[DFT (r2SCAN)] CdMg₂O₈Sn₅ (Pm, no. 6): average electron effective mass = 0.52 m0
[DFT-PBEsol] C₃Si₃SnTi (P3m1, no. 156): net spin moment = 0.04 Bohr magnetons per atom
[DFT-PBE] Ag₃Ni₃Sn₂ (Pm, no. 6) (remark: doubtful: it includes the strain energy of another functional's geometry): formation energy from the elements = 0.21 eV per atom
[RPBE] titanium monosilicide (Cmmm, no. 65) (remark: without LO-TO splitting): highest phonon wavenumber at q = 0 (without LO–TO splitting) = 344 cm^-1
[rev-vdW-DF2] BiSbSe₃, atomically thin sheet: IP = 5.80 eV
[DFT-PBE] Mg3Y2As4 (P-43m), +1.5% biaxial strain in the (001) plane: softest optical mode frequency at q = 0 (negative if unstable) = 72.44 cm^-1, direction-averaged optical dielectric constant = 8.188, polarization-averaged long-wavelength refractive index = 2.861
[MACE-MPA-0 (machine-learned potential)] Cu₄Ni₃ (I4/mmm, no. 139) (remark: without LO-TO splitting): highest phonon wavenumber at q = 0 (without LO–TO splitting) = 256 cm^-1
[MACE-MPA-0+D3(BJ) (machine-learned potential)] Al₂BaO₆Zr (R32, no. 155): formation energy from the elements = -3.08 eV per atom
[DFT-PBEsol] fcc rhodium: density of states N(E) averaged over approximately EF ± 0.2 eV = 1.283 states/eV per atom, mean Fermi speed = 6.155 10⁵ m/s, VRH shear modulus G = 171.1 GPa, modulus of elasticity (Hill average) = 429.2 GPa, single-crystal elastic constant C11 = 462.5 GPa, single-crystal elastic constant C12 = 205.9 GPa [expt.: shear modulus 150 GPa (fcc), Young's modulus 380 GPa (fcc), C11 412.6 GPa (single crystal, 300 K), C12 194 GPa (single crystal)]
[DFT-PBEsol] Cd₂SSe (Cm, no. 8), Cm ordered phase, 50% dissimilar pairs: energy difference ΔE with respect to the Cm arrangement having 44% dissimilar-atom pairs = -1.044 meV atom⁻¹
[PET-MAD-S 1.6 (machine-learned potential)] SnGeSi12 (R3m), +0.75% biaxial strain in the (0001) plane: E(ε) − E(0) = 1.409 meV atom⁻¹, half-trace of the in-plane stress tensor (compression negative) = 1.367 GPa
[PBE+D4] antifluorite lithium selenide: single-crystal elastic constant C44 = 30.20 GPa, Hill-averaged Poisson ratio = 0.194, speed of sound (longitudinal, polycrystalline) = 5.028 km/s, transverse acoustic velocity vT in polycrystalline form = 3.099 km/s, elastic Debye temperature θD = 392.3 K
[DFT (LDA)] Ba₂O₆TiV (P4/mmm, no. 123): net spin moment = 0.06 Bohr magnetons per atom
[SCAN] Ga₂MoSc (Pmm2, no. 25), +2% equibiaxial strain in (001): volume = 17.3 A^3/atom
[DFT-PBE] HfO₈Ti₂V (Pmmm, no. 47): net spin moment = 0.08 Bohr magnetons per atom
[SevenNet-l3i5 (machine-learned potential)] AuGd₂Sn₄ (P4̄m2, no. 115), +2.4% [100] uniaxial strain, lateral dimensions fixed: E(ε) − E(0) = 3.721 meV atom⁻¹, uniaxial stress (+ tensile, − compressive) = 1.806 GPa